Experiment gives LuNi (Pnma) a formation enthalpy of -94.59 kJ/mol (powder, high-temperature direct synthesis calorimetry). We ran r²SCAN on LuNi in Pm-3m, #221 and found that its formation energy is -0.4 eV per atom. When BaZn2N2 in Pnma is calculated with r²SCAN, the volume is 14 Å³ per atom. We ran HSE on Bi2RuSbO6(SeO4)2 in P-31c and found that its theoretical band gap is 1.9 eV. When a LiLa7Ta7IO32(010) slab in P1, #1 is calculated with r²SCAN (remark: may be polar), the surface energy is 1.2 J/m².